r2SCAN+U run on Li₂CoFeO₄ (Imma) finished: computed Eg = 1.92 eV
HSE06 run on Nb₂MoTe₄Se₂ (R3m) finished: computed Eg = 0.13 eV
HSE06 run on Tl₂CrSnBr₆ (P-1) finished: computed Eg = 2.03 eV
GW (G₀W₀@HSE06) run on CuIn₂PS₂ (I-4m2) finished: computed Eg = 1.17 eV
HSE06 run on Lu₃Mg₂MnS₈ (R-3m) finished: computed Eg = 0.24 eV
GW (G₀W₀@r2SCAN) run on I-Cu2WS4 (I-42m) finished: computed Eg = 2.54 eV [observed: optical gap 2.1 eV (roughly, at an unstated temperature, by diffuse reflectance, on a powder)]
G₀W₀@HSE06 run on Na₃VB₆O₁₃ (P2₁2₁2₁), r²SCAN-relaxed geometry finished: computed Eg = 6.80 eV
HSE06 run on Mn₂AsO₆ (P4₂/mnm) finished: computed Eg = 0.55 eV
GW (G₀W₀@r2SCAN) run on YCu3S3 (R-3) finished: computed Eg = 2.32 eV [observed: YCu3S3 (trigonal, P-3): band gap 1.78 eV (conductivity)]
GW (G₀W₀@r2SCAN) run on BaAgAs (P63/mmc) finished: computed Eg = 0.71 eV
HSE06 run on Rb₂LiNiCl₆ (P-3m1) finished: computed Eg = 0.26 eV
G₀W₀@r2SCAN, plus r2SCAN's shift by spin-orbit coupling run on Pb₂V₂O₅(SeO₃)₂ (P-1), r²SCAN-relaxed geometry finished: computed Eg = 4.02 eV [observed: Pb2V2O5(SeO3)2 (triclinic): band gap 2.39 eV]
AM05 run on inverse spinel NiFe2O4 (Imma) finished: computed Eg = 0.00 eV
HSE06+D3 run on spinel LiTi2O4 (Fd-3m) finished: computed Eg = 0.62 eV
HSE06 run on RbBa2CeBr8 (P2/m) finished: computed Eg = 4.84 eV
GW (G₀W₀@HSE06) run on Cu₂In₂SeS₃ (C2) finished: computed Eg = 1.35 eV [observed: CuInS1.5Se0.5 (alloy, I-42d): band gap 1.3 eV (film, spray pyrolysis)]